3R-NbS2: theory against experiment

### Density
| source | value | notes |
|---|---|---|
| optB86b-vdW | 4.5 g/cm³ | calculated |
| PBE+D3(BJ) | 4.703 g/cm³ | calculated |
| vdW-DF-cx | 4.6 g/cm³ | calculated |
| r2SCAN+rVV10 | 4.4 g/cm³ | calculated |
| rev-vdW-DF2 | 4.51 g/cm³ | calculated |
| r2SCAN+D3(BJ) | 4.473 g/cm³ | calculated |
| r2SCAN | 4.2 g/cm³ | calculated |
| vdW-DF3-opt2 | 4.55 g/cm³ | calculated |
| r2SCAN+D4 | 4.36 g/cm³ | calculated |
| expt. | 4.54 g/cm³ | - |
| expt. | 4.4 g/cm³ | rhombohedral, 298 K |

### Lattice constant a
| source | value | notes |
|---|---|---|
| PBE+D3(BJ) | 3.299 Å | calculated |
| r2SCAN+D3(BJ) | 3.332 Å | calculated |
| rev-vdW-DF2 | 3.322 Å | calculated |
| expt. | 3.3 Å | 3R |
| expt. | 3.33 Å | rhombohedral |
| expt. | 3.329 Å | 3-layer polytype |
| expt. | 3.335 Å | rhombohedral layered (3R type), ceramic, powder XRD |

### Debye temperature
| source | value | notes |
|---|---|---|
| r2SCAN+rVV10 | 323 K | calculated |
| expt. | 361 K | 3-layer polytype, powder, calorimetric, relaxation calorimetry |

### Highest zone-center phonon (calculated without LO-TO splitting)
| source | value | notes |
|---|---|---|
| r2SCAN+D3(BJ) | 391.9 cm⁻¹ | calculated |
| optB88-vdW | 375.9 cm⁻¹ | calculated |
| rVV10 | 369.5 cm⁻¹ | calculated |
| HSE06+D3(BJ) | 409.8 cm⁻¹ | calculated |
| expt. | 450 cm⁻¹ | 3-layer polytype, Raman spectroscopy |

### Lattice constant c
| source | value | notes |
|---|---|---|
| rev-vdW-DF2 | 18.06 Å | calculated |
| r2SCAN+D3(BJ) | 18.18 Å | calculated |
| PBE+D3(BJ) | 17.64 Å | calculated |
| expt. | 17.91 Å | rhombohedral |
| expt. | 17.81 Å | 3R |
| expt. | 17.86 Å | - |
| expt. | 17.891 Å | rhombohedral |

### Bulk modulus
| source | value | notes |
|---|---|---|
| r2SCAN+D4 | 48 GPa | calculated |
| HSE06+D3(BJ) | 63.76 GPa | calculated |
| rVV10 | 51.4 GPa | calculated |
| optPBE-vdW | 44.53 GPa | calculated |
| rev-vdW-DF2 | 53.8 GPa | calculated |
| r2SCAN+D3(BJ) | 52.86 GPa | calculated |
| r2SCAN+rVV10 | 51 GPa | calculated |
| PBE+D3(BJ) | 56.51 GPa | calculated |
| LDA | 61.94 GPa | calculated |
| expt. | 57 GPa | 3-layer polytype, powder X-ray diffraction in a diamond anvil cell to 14 GPa |